Calculated properties

Q: What does PBEsol give for tetragonal NaLi₂KI₄ (No. 121)?
A: The atomic volume is 40.5 Å³/atom.

Q: What does r²SCANh give for Ga2Al2P3Sb (P3m1)?
A: The atomic volume is 22.2 Å³/atom.

Experimentally, unstrained RuO2 (P42/mnm) has a volume of 10.46 Å³/atom (diffraction).
Task: estimate the PBEsol result for tetragonal ruthenium(IV) oxide (RuO₂) (No. 136) (-2.25% equibiaxial strain in (001)).
Answer: atomic volume 10.0 Å³/atom

Task: estimate the PET-MAD-S 1.6 (machine-learned potential) result for RaSrSeTe (R3m).
Answer: atomic volume 38.7 Å³/atom

Task: estimate the r²SCAN-L result for K2TeCl4I2 (I4/m).
Answer: atomic volume 33.8 Å³/atom

In experiments on unstrained NbPt2 (Immm), the volume is 15.60 Å³/atom (diffraction).
Q: What does PET-MAD-S 1.6 (machine-learned potential) give for orthorhombic NbPt₂ (No. 71) (-1.6% equibiaxial strain in (001))?
A: The atomic volume is 15.6 Å³/atom.

Q: What does PBEsol give for trigonal B₄N₃As (No. 156)?
A: The atomic volume is 7.4 Å³/atom.

In the lab, NiSn (P63/mmc) shows a volume of 18.18 Å³/atom (diffraction).
Task: estimate the r²SCAN result for hexagonal NiSn (No. 194).
Answer: atomic volume 17.0 Å³/atom

Task: estimate the HSE06 result for orthorhombic La₄Pt₂CuAg₅ (No. 42).
Answer: atomic volume 24.1 Å³/atom

Task: estimate the MS-B86bl result for Ga2PAs (Pmn21).
Answer: atomic volume 21.9 Å³/atom

Task: estimate the r²SCAN result for trigonal AuGeSb (No. 156).
Answer: atomic volume 21.9 Å³/atom

Task: estimate the PET-OMat-S+D3(BJ) (machine-learned potential) result for rhombohedral Ga₄AlPAs₄ (No. 160) (-0.75% equibiaxial strain in (0001)).
Answer: atomic volume 22.1 Å³/atom

Task: estimate the PBEsol result for monoclinic CsKPdO₂ (No. 12).
Answer: atomic volume 18.0 Å³/atom

When unstrained HgTe (F-43m) is measured, the volume is 34.01 Å³/atom (diffraction).
Task: estimate the LDA result for coloradoite (mercuric telluride) (+3% [111] uniaxial strain).
Answer: atomic volume 33.6 Å³/atom

Q: What does HSE06 give for cubic Mg₆In₂N (No. 225)?
A: The atomic volume is 19.4 Å³/atom.

Q: What does r²SCAN give for Ti2W3C2N3 (P3m1)?
A: The atomic volume is 10.2 Å³/atom.